crystal & space group & system & experiment & theory & remark & highest zone-center phonon frequency [cm-1] \\
\hline
SrSnO₃ & R3̄ & - & - & r2SCAN & without LO-TO splitting & 618 \\
CaMgAu₂ & P4/mmm & under +1.2% shear between [100] and [001] & - & PBEsol & without LO-TO splitting & 247 \\
Sn₄O₅ & I4/m & - & - & r2SCAN & without LO-TO splitting & 424 \\
Hg4SiGe3 & Pmm2 & - & - & r2SCAN & without LO-TO splitting & 377 \\
SrZn₂P₂ & P3̄m1 & - & SrZn2P2 (P-3m1): highest zone-centre phonon 313 cm⁻¹ (film, Raman) & PBEsol & without LO-TO splitting & 298 \\
AuAg₂In & I4/mmm & - & - & PET-OMAD-S (machine-learned potential) & without LO-TO splitting & 153 \\
baddeleyite-type NbNO & P21/c & - & - & r2SCAN+D3(BJ) & without LO-TO splitting & 817 \\
Hf₄C₂AsSe & P6̄m2 & - & - & PBEsol & without LO-TO splitting & 573 \\
Mg₂ScPd & F4̄3m & - & - & MACE-MPA-0 (machine-learned potential) & without LO-TO splitting & 256 \\
Mg₃S₂Se & R3m & - & - & SevenNet-0 (machine-learned potential) & without LO-TO splitting & 336 \\
Bi₂As₂STe₅ & R3m & with the lattice vectors of Bi₂Sb₂STe₅ & - & r2SCAN+rVV10 & without LO-TO splitting & 208 \\
CdPo & F-43m & - & - & HSE06 & without LO-TO splitting & 119 \\